When ordered Rb0.25K0.5Na0.25Br (P2/m) ((001)-plane biaxial strain: +3%) is calculated with HSE03, the theoretical minimum direct band gap is 4.940 eV.

When BeCd$_4$SeTe$_4$ (Imm2) is calculated with DFT (r2SCAN), the theoretical minimum direct band gap is 1.275 eV.

We ran r²SCAN50 on Cu$_2$ZnHfS$_4$ (I$\bar{4}$2m) and found that its theoretical minimum direct band gap is 5.323 eV.

We ran evGW0@r²SCAN on Na$_4$HgP$_2$ (R$\bar{3}$m) and found that its theoretical minimum direct band gap is 2.204 eV.

We ran hybrid DFT (HSE06) on NaAg$_4$Br$_5$ (I4/mmm) ((001) in-plane biaxial strain of -1.6%) and found that its theoretical minimum direct band gap is 3.632 eV, its total energy per atom referenced to zero strain is 2.123 meV per atom and its average of the two in-plane principal stresses (tension taken as positive) is -0.891 GPa.

We ran optB86b-vdW on Al3BP3As (Pmm2) (-0.75% biaxial strain in the (001) plane) and found that its theoretical minimum direct band gap is 0.761 eV.

We ran evGW0@r²SCAN on CaZnBr$_2$ (R$\bar{3}$m) and found that its theoretical minimum direct band gap is 5.948 eV.

When barium cyanamide (BaCN$_2$) (R$\bar{3}$m) ((0001) in-plane biaxial strain of +1%) is calculated with LC-ωPBE, the theoretical minimum direct band gap is 10.30 eV.

We ran hybrid DFT (HSE06) on Sr$_3$PbSe$_4$ (P4/mmm) ((001) in-plane biaxial strain of +1%) and found that its theoretical minimum direct band gap is 1.834 eV.

We ran hybrid DFT (HSE06) on MgZn$_3$O$_4$ (P$\bar{4}$3m) (at a pressure of 8 GPa) and found that its theoretical minimum direct band gap is 3.065 eV. When Mg0.25Zn0.75O (alloy, wurtzite, P63mc) is measured, the band gap is 3.8 eV (film, 300 K, optical absorption).

When MgCd5Te6 (R3) is calculated with TASK, the theoretical minimum direct band gap is 2.307 eV.

When BSiAsN4 (R3) is calculated with MS0, the theoretical minimum direct band gap is 4.537 eV.